Computed values

Q: What does HSE06 give for tetragonal Rb2CdSnTe4 in I-42m?
A: The calculated largest spacing between adjacent energy levels near the Fermi level is 1.667 eV and the calculated energy separation between the highest filled and lowest empty states is 1.667 eV.

Q: What does PBEsol give for tetragonal AgCu2SbS4 in I-42m?
A: The calculated largest spacing between adjacent energy levels near the Fermi level is 0.709 eV and the calculated energy separation between the highest filled and lowest empty states is 0.000 eV.

Task: estimate the DD-r2SCANH result for zircon-type LuVO4 in I41/amd.
Answer: calculated largest spacing between adjacent energy levels near the Fermi level 5.455 eV and calculated energy separation between the highest filled and lowest empty states 5.455 eV
As measured, it has a band gap of 3.76 eV (optical absorption).

Task: estimate the HSE06 result for a tungsten substitutional on antimony (5-fold site) in orthorhombic antimony sulfide (1 in every 16 substituted) (remark: doubtful).
Answer: calculated largest spacing between adjacent energy levels near the Fermi level 0.774 eV
Experiment gives undoped Sb2S3 (Pnma) a band gap of 1.7 eV (0 K).